Computed values

According to DFT (PBE), a sheet of Y₂Te₂Se has a calculated smallest direct gap of 1.627 eV. At the HSE06@PBE level, PbGeSi₂O₈ (C2/m) shows a calculated smallest direct gap of 3.115 eV. In experiments on RbI (rocksalt, Fm-3m) at ambient pressure, the band gap is 6.0 eV (80 K, direct, Γ15(3/2)-Γ1 interband threshold, optical absorption). According to GW (G0W0 from PBE), rock-salt RbI (Fm-3m) (at 1.5 GPa) has a calculated smallest direct gap of 6.084 eV. Experiment gives Cd0.2Zn0.8Se (alloy, zincblende, F-43m) a band gap of 2.37 eV (film, 300 K, spectroscopic ellipsometry). According to DFT (PBE), CdZn₄Se₅ (I4̄m2) (biaxially strained by +1.2% in the (001) plane) has a calculated smallest direct gap of 0.914 eV. In experiments on unstrained NaTaO3 (orthorhombic, Pnma), the band gap is 4.1 eV (direct). At the HSE06 hybrid DFT level, cubic NaTaO3 (Pm-3m) (-3% uniaxial strain along [001]) shows a calculated smallest direct gap of 4.423 eV. Measurements on unstrained GeBiSbTe4 (trigonal, R-3m) find a band gap of 0.2 eV. At the r2SCAN+rVV10 level, GeBiSbTe₄ (R3̄m) (-1% axial strain in the [11̄00] direction) shows a calculated smallest direct gap of 0.537 eV. According to GW (G0W0 from PBE), Ge₃SiO₈ (C2/m) (-0.8% axial strain in the [100] direction) has a calculated smallest direct gap of 4.627 eV. At the GW (G0W0 from PBE) level, LuYO3 (P3m1) (-1% biaxial strain in the (0001) plane) (remark: doubtful: the result may have an error that comes from the set-up or the analysis) shows a calculated smallest direct gap of 4.349 eV.